We ran optB88-vdW on rock-salt MgO and found that its highest zone-centre vibration of the computed cell is 575.8 cm⁻¹.
When monoclinic Zr₂SOH₂Br₂ in Pm, #6 is calculated with mTASK, the onset of strong absorption (10 per μm) is 3.738 eV, the reflectance at 589 nm is 16.53 %, the refractive index at 589 nm is 2.370, the extinction coefficient at 589 nm is 0.000, the refractive index at 193 nm is 2.507 and the extinction coefficient at 193 nm is 1.656.
We ran r²SCAN on rhombohedral InGaZnO₄ in R3m, #160 ([11-20]–[1-100] shear strain: +1.5%) and found that its energy relative to the unstrained cell is 0.479 meV/atom and its shear stress is 0.869 GPa.
When unstrained Li3N (P6/mmm) is measured, the static permittivity is 6 (along c, infrared reflectivity). When hexagonal Li₃N in P6/mmm, #191 ((0001) plane strained biaxially by +1%) is calculated with r²SCAN+D4, the static dielectric constant is 10.1.
When BaSbTe2F in C2/m is calculated with rVV10, the volume is 32.1 Å³ per atom.
We ran HSE12 on PdRh3Ni4As2P2 in P1 and found that its theoretical band gap is 0.00 eV.
We ran SCAN+rVV10 on cubic RhNiAl₂ in Fm-3m, #225 and found that its theoretical band gap is 0.00 eV.
We ran AM05 on orthorhombic Li₂MgI₄ in Cmmm, #65 and found that its theoretical band gap is 3.51 eV.
We ran r²SCAN on CsBrF6 in R-3m (remark: doubtful) and found that its electron effective mass is 1.94 electron masses.
We ran PBEsol on orthorhombic Mg₂WO₅ in Cmcm, #63 and found that its onset of strong absorption (10 per μm) is 3.575 eV, its reflectance at 589 nm is 14.45 %, its refractive index at 589 nm is 2.226, its extinction coefficient at 589 nm is 0.000, its refractive index at 193 nm is 1.376 and its extinction coefficient at 193 nm is 0.752.
As measured, SnO (P4/nmm) has a band gap of 0.7 eV (indirect, optical absorption). When tetragonal SnO in I4/m, #87 is calculated with HSE06, the theoretical band gap is 1.54 eV.
We ran HISS on CuV2O6 in P-1 (+1% uniaxial strain along [001]) (remark: doubtful) and found that its hole mass (harmonic mean over directions) is 2.780 m_e.
When MgHgSn2Sb4 in I-4 is calculated with r²SCAN, the volume is 34.9 Å³ per atom.
When monoclinic Cu₂InAlO₄ in P2/m, #10 (4.5 GPa) is calculated with PBEsol (remark: doubtful), the static dielectric constant is 9.3.
When an ultrathin sheet of InI₃ is calculated with WC, the theoretical band gap is 1.92 eV.
We ran Stillinger-Weber (force field) on monoclinic Cd₆S₄SeTe in Cm, #8 and found that its volume is 26.7 Å³ per atom.
We ran PET-MAD-S 1.6 (machine-learned potential) on tetragonal SrHfO₃ (under uniaxial strain of +0.75% in the [110] direction) and found that its energy relative to the unstrained cell is 0.641 meV/atom and its uniaxial stress, positive in tension is 2.015 GPa.
When Zn4InAlO7 in P63/mmc is calculated with PBEsol, the electron effective mass is 0.22 electron masses.
We ran r²SCAN on Ti6IrGa2 in P-62m and found that its formation energy is -0.52 eV per atom.
We ran HSE06 on tetragonal BaYMn₄P₄ in P4/mmm, #123 (6 GPa) and found that its theoretical band gap is 0.00 eV.
We ran rVV10 on triclinic C₆H₆N₂O₂Te in P-1, #2 ((001) plane strained biaxially by +1%) and found that its hole mass (harmonic mean over directions) is 2.228 m_e, its energy relative to the unstrained cell is 0.112 meV/atom and its mean in-plane stress, positive in tension is 0.169 GPa.
When MgTe in P42/mnm (+1% uniaxial strain along [100]) is calculated with WC, the median energy of the optical transitions is 4.942 eV, the energy relative to the unstrained cell is -0.154 meV/atom and the uniaxial stress, positive in tension is 0.016 GPa.
When triclinic Cu₂AlBS₄ in P1, #1 is calculated with r²SCAN (remark: doubtful), the electron effective mass is 0.71 electron masses.
We ran HSE06 on monoclinic NbPt₂Se₃Te₃ in Cm, #8 (4 GPa) and found that its theoretical band gap is 0.00 eV.
We ran r²SCAN on Sn2PbTe3 in C2/c and found that its volume is 33.2 Å³ per atom.
When monoclinic ZrTi₃Pd₄In₂Sb₂ in C2, #5 is calculated with HSE06, the density is 7.889 g/cm³, the mean distance to the nearest neighbour is 2.663 Å, the lattice constant a is 8.755 Å, the lattice constant b is 12.45 Å, the lattice constant c is 6.183 Å and the β of the conventional cell is 134.9 °.
We ran r²SCAN+rVV10 on rhombohedral Sn₂AlTaO₆ in R-3, #148 (same cell size and shape as Ge₂AlTaO₆) and found that its hole mass (harmonic mean over directions) is 0.347 m_e.
When orthorhombic Ca₄RhSn₃ in Pmm2, #25 is calculated with LAK, the density of states within about 0.2 eV of the Fermi level is 0.512 states/eV per atom.
When trigonal MgTiF₆ in P-31c, #163 (under uniaxial strain of +1.5% in the [0001] direction) is calculated with PBEsol, the volume is 12.6 Å³ per atom.
We ran r²SCAN+rVV10 on orthorhombic Ba₃ZrTi₂O₉ in Amm2, #38 (6 GPa) (remark: doubtful) and found that its hole mass (harmonic mean over directions) is 1.377 m_e.
We ran optPBE-vdW on tetragonal Ba₂Zn₇Cd in P-4m2, #115 and found that its density of states within about 0.2 eV of the Fermi level is 0.745 states/eV per atom.
When triclinic BaAg₂GeSSe₃ in P1, #1 is calculated with r²SCAN, the hole mass (harmonic mean over directions) is 0.401 m_e.